DFT results

Formula & Symmetry & System & Method & Remark & Result & experiment \\
\hline
monoclinic Hf2Zr5N7 & C2/m & -2.4% biaxial strain in the (010) plane & DFT-PBEsol & - & lattice constant a 10.40 Å; lattice constant b 3.263 Å; lattice constant c 9.384 Å; density 9.549 g/cm³; mean distance to the nearest neighbour 2.202 Å; shortest distance from N to its first shell of neighbours 2.181 Å & - \\
rhombohedral Li4BiCr3O8 & R-3m & - & PBE+U & - & lattice constant a 6.226 Å; lattice constant c 14.86 Å & - \\
cubic AgCu2Al & F-43m & at 6 GPa & DFT-r2SCAN & - & lattice constant a 5.942 Å; density 8.293 g/cm³; mean distance to the nearest neighbour 2.573 Å; mean distance from the Al site to its 8 nearest neighbours 2.573 Å & - \\
rhombohedral ScGaBi2O6 & R3 & - & DFT-PBE & - & lattice constant a 5.686 Å; lattice constant c 14.32 Å; density 7.809 g/cm³; mean distance to the nearest neighbour 2.075 Å; shortest distance from Sc to its first shell of neighbours 2.053 Å; longest distance from Sc to its first shell of neighbours 2.217 Å & - \\
hexagonal Gd3Ni7B2 & P6_3/mmc & - & PBE+U & - & lattice constant a 5.120 Å; lattice constant c 14.36 Å & a = 5.118 Å (298 K) \\
AgCuAl2 & Cm & - & DFT-PBE & - & lattice constant a 9.062 Å; lattice constant b 3.019 Å; lattice constant c 4.582 Å; density 6.077 g/cm³; mean distance to the nearest neighbour 2.657 Å; β of the conventional cell 100.6 ° & - \\
monoclinic In2GaSe2S & Cm & +1.6% biaxial strain in the (100) plane & PBE+D3(BJ) & - & lattice constant a 19.67 Å; lattice constant b 3.946 Å; lattice constant c 9.469 Å; density 4.967 g/cm³; mean distance to the nearest neighbour 2.532 Å; shortest distance from In to its first shell of neighbours 2.542 Å & - \\
tetragonal Ba2InNbO6 & P4/mmm & +3% biaxial strain in the (001) plane & DFT-PBEsol & - & lattice constant a 4.245 Å; lattice constant c 8.227 Å; density 6.479 g/cm³; mean distance to the nearest neighbour 2.203 Å; shortest distance from Ba to its first shell of neighbours 2.853 Å; longest distance from Ba to its first shell of neighbours 3.062 Å & - \\
TaNbO2S2 & Cm & +0.8% biaxial strain in the (100) plane & PBE+D3(BJ) & - & lattice constant a 11.30 Å; lattice constant b 3.191 Å; lattice constant c 5.338 Å; density 6.381 g/cm³; mean distance to the nearest neighbour 2.192 Å; shortest distance from Ta to its first shell of neighbours 2.035 Å & - \\
Bi2Se & P-3m1 & -0.5% biaxial strain in the (0001) plane & r2SCAN+D3(BJ) & - & lattice constant a 4.179 Å; lattice constant c 24.36 Å; density 8.958 g/cm³; mean distance to the nearest neighbour 2.998 Å; shortest distance from Bi to its first shell of neighbours 2.930 Å; longest distance from Bi to its first shell of neighbours 3.415 Å & - \\
hexagonal AlBNP & P-6m2 & +3% uniaxial strain along [11-20] & PBE+D3(BJ) & - & lattice constant a 3.156 Å; lattice constant c 6.511 Å; density 2.400 g/cm³; mean distance to the nearest neighbour 1.828 Å; shortest distance from B to its first shell of neighbours 1.824 Å; longest distance from B to its first shell of neighbours 1.850 Å & - \\
orthorhombic ZnSnCTe & I2_12_12_1 & -2% biaxial strain in the (001) plane & DFT-PBE & - & lattice constant a 5.268 Å; lattice constant b 5.383 Å; lattice constant c 12.35 Å; density 6.139 g/cm³; mean distance to the nearest neighbour 2.282 Å; shortest distance from Sn to its first shell of neighbours 2.205 Å & - \\
orthorhombic LaBi2 & Cmce & +2% biaxial strain in the (010) plane & DFT-PBEsol & - & lattice constant a 6.684 Å; lattice constant b 6.394 Å; lattice constant c 18.41 Å; density 9.400 g/cm³; mean distance to the nearest neighbour 3.177 Å; shortest distance from La to its first shell of neighbours 3.254 Å & - \\
MgGeN2 & R3m & at 10 GPa & DFT-PBEsol & - & lattice constant a 3.138 Å; lattice constant c 15.92 Å; density 4.586 g/cm³; mean distance to the nearest neighbour 1.856 Å; change in volume -5.974 % & MgGeN2 (Pna21) at ambient pressure: density 4.41 g/cm³ (X-ray density, X-ray powder diffraction) \\
MnS & P63/mmc & at 10 GPa & DFT-PBE & - & lattice constant a 3.251 Å; lattice constant c 5.639 Å; density 5.599 g/cm³; mean distance to the nearest neighbour 2.347 Å; shortest distance from S to its first shell of neighbours 2.347 Å; longest distance from S to its first shell of neighbours 2.347 Å & MnS (Fm-3m) at ambient pressure: density 4 g/cm³ \\
double perovskite Nd2NiRuO6 & - & - & PBE+U & - & lattice constant a 5.449 Å; lattice constant b 5.805 Å; lattice constant c 9.453 Å; β of the conventional cell 124.8 ° & a = 5.43, b = 5.679 Å (powder XRD, on the paper's own axes) \\
BiSbSTe2 & Pm & +0.75% biaxial strain in the (001) plane & DFT-PBEsol & - & lattice constant a 7.312 Å; lattice constant b 4.227 Å; lattice constant c 10.29 Å; density 6.678 g/cm³; mean distance to the nearest neighbour 2.827 Å; shortest distance from Sb to its first shell of neighbours 2.582 Å & - \\
cubic SrRuO3 & Pm-3m & - & DFT-PBE & not the ground state & lattice constant a 3.967 Å; density 6.296 g/cm³; mean distance to the nearest neighbour 2.148 Å & SrRuO3 (orthorhombic perovskite, Pnma): density 6.518 g/cm³ \\
tetragonal NbTiO4 & P4/mmm & - & DFT-PBEsol & - & lattice constant a 3.445 Å; lattice constant c 4.869 Å; density 5.883 g/cm³; mean distance to the nearest neighbour 2.108 Å; shortest distance from Nb to its first shell of neighbours 2.112 Å; longest distance from Nb to its first shell of neighbours 2.112 Å & - \\
tetragonal Fe7CoMnNi5 & P4mm & - & DFT-PBEsol & doubtful & lattice constant a 2.459 Å; lattice constant c 24.67 Å; density 8.888 g/cm³; mean distance to the nearest neighbour 2.456 Å & - \\
trigonal ordered Ge0.375Si0.625 & P3m1 & - & DFT-PBE & - & lattice constant a 3.927 Å; lattice constant c 12.97 Å; density 3.434 g/cm³; mean distance to the nearest neighbour 2.409 Å; shortest distance from Ge to its first shell of neighbours 2.414 Å; longest distance from Ge to its first shell of neighbours 2.445 Å & - \\
monoclinic In2Ga2PAs3 & Pm & - & DFT-PBEsol & - & lattice constant a 5.801 Å; lattice constant b 4.100 Å; lattice constant c 8.263 Å; density 5.279 g/cm³; mean distance to the nearest neighbour 2.460 Å; β of the conventional cell 90.08 ° & - \\
cubic YScAuGa & F-43m & - & DFT-PBEsol & - & lattice constant a 6.914 Å; density 8.051 g/cm³; mean distance to the nearest neighbour 2.994 Å & - \\
trigonal SnSSe & P3m1 & -1.6% biaxial strain in the (0001) plane & PBE+D3(BJ) & - & lattice constant a 3.686 Å; lattice constant c 24.03 Å; density 5.396 g/cm³; mean distance to the nearest neighbour 2.629 Å; shortest distance from Sn to its first shell of neighbours 2.584 Å; longest distance from Sn to its first shell of neighbours 2.690 Å & - \\
trigonal ZrNb5CN5 & P3m1 & at 8 GPa & DFT-r2SCAN & - & lattice constant a 3.133 Å; lattice constant c 15.22 Å; density 8.181 g/cm³; mean distance to the nearest neighbour 2.188 Å; mean distance from the Zr site to its 6 nearest neighbours 2.237 Å & - \\
orthorhombic CuSeO4 & Cmcm & -0.75% uniaxial strain along [100] & DFT-PBEsol & - & lattice constant a 5.454 Å; lattice constant b 8.067 Å; lattice constant c 6.499 Å; density 4.797 g/cm³; mean distance to the nearest neighbour 1.721 Å; shortest distance from O to its first shell of neighbours 1.660 Å & - \\
Cd2MnZnTe4 & Cm & +1% uniaxial strain along [100] & DFT-PBEsol & - & lattice constant a 14.93 Å; lattice constant b 4.464 Å; lattice constant c 7.723 Å; density 5.609 g/cm³; mean distance to the nearest neighbour 2.695 Å; shortest distance from Mn to its first shell of neighbours 2.679 Å & - \\
SiTeO4 & Cmmm & - & DFT-PBE & - & lattice constant a 6.696 Å; lattice constant b 6.756 Å; lattice constant c 2.982 Å; density 5.409 g/cm³; mean distance to the nearest neighbour 1.881 Å; shortest distance from O to its first shell of neighbours 1.785 Å & - \\
trigonal CdMn3Te4 & P-3m1 & at 6 GPa & DFT-PBE & - & lattice constant a 4.011 Å; lattice constant c 12.86 Å; density 7.298 g/cm³; mean distance to the nearest neighbour 2.797 Å; shortest distance from Te to its first shell of neighbours 2.764 Å; longest distance from Te to its first shell of neighbours 2.956 Å & - \\
Ba2CrAlO5 & Imma & - & PBE+U & - & lattice constant a 5.782 Å; lattice constant b 15.01 Å; lattice constant c 5.983 Å & - \\
monoclinic Ta3VO10 & Pm & at 10 GPa & DFT-PBEsol & - & lattice constant a 3.824 Å; lattice constant b 3.729 Å; lattice constant c 12.53 Å; density 7.006 g/cm³; mean distance to the nearest neighbour 1.842 Å; shortest distance from V to its first shell of neighbours 1.606 Å & - \\
orthorhombic TiTaW6 & Pmmm & +0.8% biaxial strain in the (001) plane & DFT-r2SCAN & - & lattice constant a 3.208 Å; lattice constant b 6.401 Å; lattice constant c 6.347 Å; density 16.97 g/cm³; mean distance to the nearest neighbour 2.756 Å; shortest distance from W to its first shell of neighbours 2.746 Å & - \\